* Nb2CAs MAX phase (space group P63/mmc): linear response in r²SCAN electron-phonon coupling λ in r2SCAN 0.44
* Y6Ag2In (space group Immm): r2SCAN meta-GGA bulk modulus 54 GPa
* TiTe₃(10-1) surface (space group P2₁/m, monoclinic): r²SCAN+rVV10 work function 4.59 eV
* NaAlS2 (space group I-42d): HSE06+D3 formation energy -1.39 eV/atom
* Sr₂La₂O₅ (space group C2/c, monoclinic), temperature: 600, bands: hse06, carriers: electrons, doping: 19: AMSET without the carriers' screening of phonons (r²SCAN's bands fitted to HSE06's, with spin-orbit coupling) mobility of electrons at 600 K by AMSET 5 cm²/(V s), mobility of electrons at 600 K by AMSET along the second-best axis 5 cm²/(V s), share of polar phonons in the pure crystal's scattering of electrons at 600 K 98 %, rate at which polar phonons scatter electrons in the pure crystal at 600 K 441.6 per ps, mobility with 10¹⁹ electrons per cm³ at 600 K by AMSET 5 cm²/(V s), conductivity with 10¹⁹ electrons per cm³ at 600 K by AMSET 7 S/cm
* rhombohedral YOF (space group R-3m, rhombohedral): r²SCAN+rVV10 volume 13.0 Å³/atom; vs experiment: volume 13.10 Å³/atom (diffraction)
* Sc5SiSe4 (space group I4/m): r2SCAN meta-GGA formation energy -1.67 eV/atom
* Sc₂SbTe (space group P-6m2, hexagonal): r2SCAN meta-GGA shear modulus 42 GPa, Young's modulus 105 GPa
* Zr₂Pd₃P₃ (space group Pnma, orthorhombic): r2SCAN meta-GGA net magnetic moment 0.00 μB/atom
* CoTi₆N₄ (space group Cmcm, orthorhombic): r²SCAN+rVV10 ratio of the second-greatest to the greatest of the three principal plasma energies 0.84, share of sunlight that a flat surface absorbs 42 %, transmittance of daylight through a film 10 nm thick 27 %, plasmonic quality −ε1/ε2 at 633 nm 0.06, reflectance at 633 nm 52 %, contrast of the reflectance between polarisations at 633 nm 8 points
* LuPdAl (space group P-62m, hexagonal): r²SCAN with the coupling to phonons Sommerfeld coefficient γ in r2SCAN 5.66 mJ/(mol K²)
* Hf₂NiGa₃(11-20) surface (space group R-3m, rhombohedral), spin polarization neglected: DFT (PBEsol) work function 4.42 eV